Simulation summary

Within vdW-DF, barium lead zirconium oxide (BaPbZr₂O₆) [Pmm2] (+1.5% (001) biaxial strain) is found to have a calculated Eg (direct) of 3.266 eV.
Within MACE-MPA-0 (machine-learned potential), titanium zirconium molybdenum carbide (Ti₂Zr₂MoC₅) [R3m] is found to have a C44 of 186.1 GPa, a Poisson's ratio from the Hill-averaged bulk and shear moduli of 0.236, a longitudinal wave velocity of the polycrystalline aggregate of 8.684 km s⁻¹, an aggregate shear-wave velocity VS of 5.105 km s⁻¹ and a Debye temperature derived from elastic moduli of 747.8 K.
intermetallic MnFePtPd₅ [Pmmm] was studied in SevenNet-0 (machine-learned potential), where its volume per atom equals 14.9 A^3/atom.
In experiments on Ba2LaNbO6 (C2/m), the volume is 16.10 Å³/atom (diffraction). barium lanthanum niobium oxide (Ba₂LaNbO₆) [Fm3̄m] was studied in PBE, where its volume per atom equals 16.7 A^3/atom.
Within r²SCAN, copper manganese titanium fluoride (CuMnTi₂F₁₁) [C2/m] is found to have a largest local spin magnetic moment μ_spin of 4.600 Bohr magnetons.
Measurements on ZrO2 (P42/nmc) find a band gap of 5.8 eV (tetragonal). Within GW (G0W0@PBE), t-ZrO₂ is found to have a calculated band gap Eg of 5.54 eV.
Within PW91, B2 NiMn is found to have a N(E) within ~0.2 eV of EF of 0.765 states/eV per atom, a mean Fermi velocity ⟨vF⟩ of 3.476 10⁵ m/s, a spin polarization near EF of -65.04 % and a largest local spin magnetic moment μ_spin of 3.439 Bohr magnetons.
Ge11Sn [Cm] was studied in PBEsol, where its formation energy from the elements equals 0.02 eV atom⁻¹.
Within PET-OMAD-S (machine-learned potential), Ti₃Nb₂CN₄ [R3m] (-1% uniaxial strain parallel to [0001]) is found to have a volume per atom of 9.9 A^3/atom.
Within SevenNet-0 (machine-learned potential), ordered Sc₀.₈Al₀.₂N [Immm] (remark: without LO-TO splitting) is found to have a highest optical phonon frequency at Γ of 691 cm⁻¹.
In4PAs3 [Pm] was studied in TPSS, where its formation energy from the elements equals -0.20 eV atom⁻¹.
Within rigid-ion Morse (force field), Sr2TiSnO6 [I4/m] (-1.2% biaxial strain in the (001) plane) (remark: doubtful) is found to have an E(ε) − E(0) of 3.069 meV per atom and a mean in-plane stress (negative in compression) of -3.195 GPa.
Within PET-MAD-S 1.6 (machine-learned potential), Mg₂TiSiO₆ [R3] (-1% uniaxial strain parallel to [11̄00]) is found to have an E(ε) − E(0) of 0.951 meV per atom and a σ (uniaxial, tension positive) of -3.222 GPa.
Experiment gives unstrained TiO2 (phase not stated) a band gap of 3.2 eV (pure). titanium oxide (TiO₂) [I4₁/amd] (using the HfO₂ cell parameters) was studied in PBE0, where its calculated band gap Eg equals 3.90 eV.
An isolated sheet of hafnium tin selenide (HfSnSe₄) was studied in PBEsol, where its calculated band gap Eg equals 0.00 eV.
As measured, Pd (Fm-3m) has a C44 of 70.8 GPa (fcc, single crystal), a Poisson's ratio of 0.39 (296 K, annealed), a longitudinal speed of sound of 4540 m/s (fcc, 293 K), a transverse speed of sound of 1900 m/s (fcc) and a Debye temperature of 275 K (fcc, calorimetric, approximate). Pd [Fm-3m] was studied in revTPSS, where its C44 equals 79.73 GPa, its Poisson's ratio from the Hill-averaged bulk and shear moduli equals 0.380, its longitudinal wave velocity of the polycrystalline aggregate equals 4.794 km s⁻¹, its aggregate shear-wave velocity VS equals 2.109 km s⁻¹ and its Debye temperature derived from elastic moduli equals 290.0 K.
Experiment gives unstrained CuGaSe2 (I-42d) a volume of 21.76 Å³/atom (293 K, diffraction). copper gallium selenide (CuGaSe₂) [Pmn2₁] (+1% (100) biaxial strain) was studied in PBEsol, where its volume per atom equals 22.4 A^3/atom.
As measured, InAs (P63mc) has a highest zone-centre phonon of 217.2 cm⁻¹ (nanostructure, 78 K, Raman scattering). Within GFN1-xTB (tight binding), wurtzite InAs (remark: without LO-TO splitting) is found to have a highest optical phonon frequency at Γ of 232 cm⁻¹.
Within LDA, ordered Hf₀.₇₅Zr₀.₂₅Se₁.₂₅Te₀.₇₅ [Pm] (-1.5% (001) biaxial strain) is found to have a calculated band gap Eg of 0.00 eV.
Within RPBE, AgGaSSe [Pc] (P1-ordered, unlike-pair fraction 50%) is found to have a volume per atom of 25.6 A^3/atom.
Within r²SCAN, HfP2S6 [Fdd2] (-1% biaxial strain in the (001) plane) is found to have a mh* (harmonic average over directions) of 1.584 m_e, an E(ε) − E(0) of 0.530 meV per atom and a mean in-plane stress (negative in compression) of -0.233 GPa.
ordered Mo₀.₅W₀.₅O₃ [P4mm] (+2.4% (110) biaxial strain) was studied in WC, where its mean in-plane stress (negative in compression) equals 8.438 GPa.
Ce₂S₂Te [P3̄m1] was studied in r²SCAN, where its volume per atom equals 29.3 A^3/atom.
Measurements on YAlO3 (orthorhombic perovskite, Pnma) find a density of 5.35 g/cm³. YAlO3 [I4/mcm] was studied in PBEsol, where its volumetric mass density equals 5.449 g/cm3, its average nearest-neighbor distance ⟨dNN⟩ equals 1.961 Å, its unit cell dimension a equals 5.188 Å, its unit-cell parameter c equals 7.421 Å and its shortest interatomic distance involving Al equals 1.855 Å.
Within SevenNet-l3i5 (machine-learned potential), InGaPSb [R3m] (+3% uniaxial strain along [11-20]) is found to have a volume per atom of 28.5 A^3/atom.
intermetallic Al₂Pt [Fm3̄m] (using the Al₂Cu cell parameters) was studied in PBEsol, where its C44 equals 45.39 GPa, its Poisson's ratio from the Hill-averaged bulk and shear moduli equals 0.401, its longitudinal wave velocity of the polycrystalline aggregate equals 5.388 km s⁻¹, its aggregate shear-wave velocity VS equals 2.189 km s⁻¹ and its Debye temperature derived from elastic moduli equals 294.4 K.
antifluorite Li₂Se [Fm3̄m] was studied in PBE, where its minimum optical phonon frequency ω_min at the Γ point (imaginary modes negative) equals 268.7 cm⁻¹, its mean clamped-ion dielectric constant equals 4.335, its orientationally averaged refractive index in the long-wavelength limit equals 2.082 and its extraordinary minus ordinary refractive index equals 0.000.
Co₆TaGeSi [P6̄] (spin-polarized, FM) was studied in PBEsol, where its formation energy from the elements equals -0.17 eV atom⁻¹.
ordered MgGe₀.₅Si₀.₅O₃ [R3] was studied in PBEsol, where its minimum optical phonon frequency ω_min at the Γ point (imaginary modes negative) equals 241.6 cm⁻¹, its mean clamped-ion dielectric constant equals 3.398, its orientationally averaged refractive index in the long-wavelength limit equals 1.843 and its extraordinary minus ordinary refractive index equals -0.076.
ordered Mg₀.₇₅Zn₀.₂₅O [R3̄m] (under biaxial strain of -2.25% in the (101̄0) plane, other dimensions fixed) was studied in rigid-ion Morse (force field), where its E(ε) − E(0) equals 13.36 meV per atom and its mean in-plane stress (negative in compression) equals -10.72 GPa.
ordered Ga₀.₇₅Al₀.₂₅N [P4̄3m] (+0.5% uniaxial strain parallel to [111]) was studied in GFN1-xTB (tight binding), where its volume per atom equals 12.8 A^3/atom.
Within PBE+D3, ordered In₀.₅Ga₀.₅N [Pmc2₁] (-1.5% uniaxial strain parallel to [001]) is found to have a volume per atom of 13.7 A^3/atom.